Computed values

| compound | symmetry | case | method | remark | result | experiment |
|---|---|---|---|---|---|---|
| Pt2NiCoAl6 | P3m1 | - | optPBE-vdW | - | average DOS within approximately ±0.2 eV of the Fermi level 0.344 states/eV per atom | - |
| Ba₃Mn₂FeO₉ | P3m1 | +1.5% biaxial strain in the (0001) plane, other dimensions held | PBEsol | - | calculated band gap Eg 0.00 eV | - |
| Ti3Cr2C2N3 | I4mm | on the lattice of Zr3Cr2C2N3 | PBEsol | - | net magnetic moment μ 0.51 μB per atom | - |
| GaAl₂As₃ | P3m1 | - | SevenNet-l3i5 (machine-learned potential) | - | cell volume per atom 23.7 Å³/atom | - |
| BaLaGe2 | Cmcm | - | PET-OMat-S (machine-learned potential) | - | cell volume per atom 30.5 Å³/atom | - |
| alpha-HgS | - | at 2 GPa | LDA | - | effective mass of electrons 0.32 m_0 | HgS (sphalerite, F-43m) at ambient pressure: electron mass 0.045 m_e |
| C₃Cl₃N₃ | C2/c | at 2 GPa | HSE06+D3 | - | cell volume per atom 15.7 Å³/atom | C3Cl3N3 (Pmmn) at ambient pressure: volume 21.63 Å³/atom (diffraction) |
| InAlS3 | R3c | - | WC | - | effective mass of electrons 0.14 m_0 | - |
| W2MoSe4Te2 | P-6m2 | - | rev-vdW-DF2 | - | cell volume per atom 22.8 Å³/atom | - |
| CuInSi2O6 | R3 | - | HSE06 | - | effective mass of electrons 0.36 m_0 | - |
| infinite-layer SrCuO₂ | - | at 8 GPa | PBEsol | - | average DOS within approximately ±0.2 eV of the Fermi level 0.172 states/eV per atom; avg. Fermi velocity vF 6.879 10⁵ m/s | - |
| Zr₄CoGa₃ | Pmm2 | - | PET-OMat-S (machine-learned potential) | - | ΔEf -0.52 eV/atom | - |
| Heusler-type Mn₃Si | - | - | PBEsol | doubtful | lattice constant a 5.565 Å; ρ 7.433 g/cm^3; avg. NN distance rNN 2.410 Å; d_min(Si–first shell) 2.410 Å; maximum distance from Si to its first-shell neighbors 2.410 Å | a = 5.722 Å (BiF3 type, superstructure cell), density 6.71 g/cm³ (low temperature form, pycnometry) |
| CaScAl₆ | P4/mmm | - | N12 | - | ΔEf -0.31 eV/atom | - |
| Ga₂O₃ | C2/m | - | HSE06 | - | calculated minimum direct energy gap 3.109 eV | Ga2O3 (β, C2/m): smallest direct gap 4.9 eV (ARPES) |
| In₂SnI₆ | R3 | - | r2SCAN+D3(BJ) | - | effective mass of electrons 0.49 m_0 | - |
| MgZnSe₂ | Pmn2₁ | - | LC-ωPBE | - | calculated band gap Eg 7.65 eV | - |
| Ca₂HfFeO₆ | Fm3̄m | - | LDA | doubtful: it includes the strain energy of another functional's geometry | ΔEf -3.10 eV/atom | - |
| ZrSnS₂Se₂ | P3m1 | -1.2% biaxial strain in the (0001) plane | r2SCAN+D3(BJ) | - | lattice strain Δd/d0 of the (0001) planes 0.690 % | - |
| SiCl₄ | I4̄3m | - | HSE06+BSE | - | binding energy Eb of the lowest-energy direct exciton 3.085 eV; excitation energy of the lowest-lying bright excitonic state 5.437 eV; refractive index n at 589 nm with electron-hole interaction 1.619 | - |
| MgHgZnTe₃ | Imm2 | - | DD-r2SCANH | - | calculated minimum direct energy gap 1.605 eV | - |
| PtAuAg10 | Cm | - | r²SCAN | - | cell volume per atom 17.1 Å³/atom | - |
| Cr₃Rh₄ | I4/mmm | - | r²SCAN | - | cell volume per atom 12.8 Å³/atom | - |
| Pb₃GeO₈ | P2 | -4.5% biaxial strain in the (001) plane, other dimensions held | PBEsol | doubtful: the gap is so narrow that the bands may be crossed or inverted | calculated minimum direct energy gap 0.090 eV | - |
| rocksalt KBr | Fm3̄m | +3% uniaxial strain along [111] | r²SCAN | - | strain-induced change in total energy 1.183 meV per atom; tension-positive uniaxial stress 0.463 GPa | - |
| Ti₅Ni₄Pt | P4/mmm | - | EAM (force field) | doubtful: it relaxed to a cell whose proportions differ from the given one's by over 8% | VRH shear modulus G 35.55 GPa; modulus of elasticity (Hill average) 97.86 GPa; elastic constant C11 143.3 GPa; elastic constant C12 121.0 GPa; elastic constant C13 129.5 GPa; elastic constant C33 144.6 GPa | - |
| blue gold (AuIn₂) | - | - | PET-MAD-S 1.6 (machine-learned potential) | - | cell volume per atom 23.7 Å³/atom | volume 22.91 Å³/atom (diffraction) |
| W₃Pb | Pm3̄n | - | N12 | - | incompressibility 242 GPa | - |
| MoS₂ | R3̄m | - | r2SCAN+D3(BJ) | - | ρ 5.002 g/cm^3; avg. NN distance rNN 2.416 Å; lattice constant a 3.186 Å; c 18.13 Å; mean Mo-site bond distance (CN = 6) 2.416 Å | MoS2 (molybdenite, P63/mmc): density 4.998 g/cm³ (299 K) |
| NaAgBaCrV2O8 | P3m1 | - | rMS-RPBEl | - | average DOS within approximately ±0.4 eV of the Fermi level 0.346 states/eV per atom; near-EF spin polarization 68.36 %; maximum site-projected spin moment 3.094 Bohr magnetons | - |
| TiNbCo₅Ni | Pmm2 | on the lattice of TiNbCo5Al | MS1 | doubtful: the cells may be in different spin or electronic states, so their differences needn't come from the stated change | average DOS within approximately ±0.2 eV of the Fermi level 0.344 states/eV per atom | - |
| Sr₂Pd₄As₃Pb | P4̄m2 | - | rSCAN | - | average DOS within approximately ±0.2 eV of the Fermi level 0.545 states/eV per atom | - |